DFT results

Compound; Space group; System; Method; Remark; Result; measured
Ga₂Y₃N₅ (gallium yttrium nitride); R3m, No. 160; -; PBEsol; -; E_form -0.97 eV per atom; -
InGaS₂Se; Cm, No. 8; +2.25% biaxial strain parallel to (001), zero out-of-plane strain; r2SCAN; without LO-TO splitting; top zone-centre optical mode 320 cm-1; -
NbMoAs₂ (niobium molybdenum arsenide); P3m1, No. 156; -; mBEEF; doubtful: it includes the strain energy of another functional's geometry; E_form -0.47 eV per atom; -
Au-Cd-Ag compound Au₆CdAg; Cmmm, No. 65; -; HSE06; -; E_form -0.11 eV per atom; -
fluorite-type Al₂Cu; -; -; PBEsol; -; atomic volume 15.7 Å³/atom; Al2Cu (I4/mcm): volume 14.96 Å³/atom (diffraction)
SrMg₂As₂O₈; R3̄, No. 148; -; r2SCAN; -; "lattice parameter along the a axis 4.986 Å; lattice parameter c 21.95 Å; calculated density 4.365 g cm⁻³; mean NN distance 1.835 Å; mean nearest-neighbour (NN) distance of magnesium for a coordination number of 6 2.066 Å"; -
SnPAsO₆; P312, No. 149; -; r2SCAN; -; "calculated density 5.069 g cm⁻³; mean NN distance 1.817 Å; lattice parameter along the a axis 4.721 Å; lattice parameter c 5.441 Å; P-site bond length averaged over the 6 nearest neighbours 1.718 Å"; -
CdHg2ZnTe2S2; Amm2; -; HSE06; -; CdHg₂ZnTe₄–CdHg₂ZnS₄ mixing energy (Amm2 endmembers as reference) 44.15 meV atom⁻¹; -
orthorhombic copper metagermanate; Pmma, No. 51; -; HSE06+D3(BJ); not the ground state; lowest optical-branch frequency at the BZ center (negative for an imaginary mode) 55.09 cm-1; -
BaSiP₂O₈; C2/m, No. 12; -3% strain applied along the [010] axis; PET-OMAD-S+D3(BJ) (machine-learned potential); -; atomic volume 12.1 Å³/atom; -
Sc-Zr-Al compound ScZr₂Al; I4/mmm, No. 139; -; PET-MAD-S 1.6 (machine-learned potential); -; "elastic stiffness coefficient c44 48.03 GPa; isotropic Poisson ratio (VRH) 0.334; polycrystalline P-wave velocity 4.760 km/s; transverse wave speed cT in a polycrystalline solid 2.376 km/s; θD from the mean sound velocity 286.2 K"; -
Rb₂AuCl (rubidium gold chloride); P4/mmm, No. 123; -; BEEF-vdW; -; "elastic stiffness coefficient c13 5.65 GPa; elastic stiffness coefficient c33 31.09 GPa; elastic stiffness coefficient c44 5.53 GPa; isotropic Poisson ratio (VRH) 0.262; polycrystalline P-wave velocity 2.259 km/s; transverse wave speed cT in a polycrystalline solid 1.282 km/s"; -